Computed values

Crystal; Space group; System; Theory; Remark; Calculated energy gap [eV]; experiment
MgZn2Te3; P3m1; -; BLYP; -; 1.3; -
orthorhombic Cs2Pb2Cl5Br; Cmmm; -; PW91; -; 2.0; -
C40 WSi2; -; -; HSE06 hybrid DFT; -; 0.4; WSi2 (hexagonal, P6222): band gap 0.4 eV (film, resistivity vs temperature)
monoclinic In2GaSe2S; Cm; +2.4% biaxial strain in the (100) plane, other dimensions held; PBE+D3(BJ); -; 0.5; -
GdZn; Pm-3m; at 4 GPa; DFT (PBE); -; 0.0; -
willemite-II Si3N4; I-43d; +2.4% uniaxial strain along [001]; GLLB-SC; -; 6.8; unstrained Si3N4 (amorphous): band gap 5.0 eV (approximate value)
tetragonal Al3AsSb2; P-4m2; -; AM05; -; 0.8; -
rhombohedral H2TaNbO6; R3; -; HSE06@PBE; -; 4.3; -
trigonal InGa2PAs2; P3m1; +3% uniaxial strain along [11-20]; HSE06 hybrid DFT; doubtful: the step to a band edge, which was taken from another method's bands, may not hold here; 0.2; -
rock-salt BaO; -; -; PBE0@PBE; -; 4.3; band gap 3.8 eV
VCoSi; Amm2; +3% biaxial strain in the (001) plane; DFT (PBE); -; 0.0; -
SnGe3S2Se2; Pm; +2.4% biaxial strain in the (001) plane; PBE0@PBE; -; 2.1; -
SrAl2PbO6; Imm2; at 3 GPa; RPBE; -; 0.3; -
orthorhombic Mn2Fe2N; Cmmm; -0.75% uniaxial strain along [001]; DFT (PBEsol); -; 0.0; -
rhombohedral KNbO3; R3m; -; DFT (PBEsol); -; 1.9; -
cubic PdFe; Pm-3m; -; PBE+SOC; not the ground state; 0.0; -
hexagonal MoP; P6_3/mmc; +3% biaxial strain in the (0001) plane; DFT-LDA; -; 0.0; unstrained MoP (P-6m2): band gap 0 eV (a metal, no gap)
LiAlI4; P-4m2; -; PBE0@PBE; -; 1.6; -
wurtzite AlN; P63mc; -; DFT-LDA; -; 4.6; band gap 6.1 eV
tetragonal ordered SnSe0.75Te0.25; P4mm; on the lattice of Pb4Se3Te; HSE06 hybrid DFT; -; 0.4; -
hexagonal BN; P-6m2; +3% biaxial strain in the (0001) plane, other dimensions held; GLLB-SC; -; 7.1; unstrained BN (P-6m2): optical gap 6.04 eV (deep-UV cryogenic micro-photoluminescence of the exciton)
hexagonal Ba2Hf2P3Br3; P-6m2; -; DFT (PBE); -; 0.0; -
trigonal MgSnN2; P3m1; -3% biaxial strain in the (0001) plane; HSE03; -; 0.6; unstrained MgSnN2 (alloy, Fm-3m): band gap 2.3 eV
Cs6CuAgO2; P-6m2; -1.5% biaxial strain in the (0001) plane; HSE06 hybrid DFT; doubtful: the k-points may have missed a band edge, or a crossing of bands; 2.3; -
rhombohedral TaAsCl; R3m; +3.6% shear strain between [1-100] and [0001]; DFT-LDA; -; 0.0; -
monoclinic ordered Sn0.25Si0.75O2; C2/m; -; HSE06@PBE; -; 5.4; -
monoclinic YSc2B3N6; C2; -; DFT (PBEsol); -; 2.0; -
monoclinic Al6Te2Se3S; Cm; -; HSE06@PBE; -; 1.8; -
AuZn3; R-3m; on the lattice of AuAg3; DFT (PBEsol); -; 0.0; unstrained AuZn3 (primitive cubic, Pm-3n): band gap 0 eV (a metal, no gap)
monoclinic AsPN2Cl4; Cm; +4.5% uniaxial strain along [010]; HSE06@PBE; -; 4.3; -
demicheleite-(Cl) (BiSCl); Pnma; +4.5% uniaxial strain along [001]; PBE+D3(BJ); -; 1.9; unstrained BiSCl (Pnma): band gap 1.89 eV (experimental value quoted from Springer Materials)
monoclinic ordered Mg0.25Zn0.75S; Pm; Pm order with 42% unlike pairs; HSE06@PBE; -; 3.6; Mg0.25Zn0.75S (alloy, P63mc): band gap 3.95 eV (film, 300 K, optical transmission)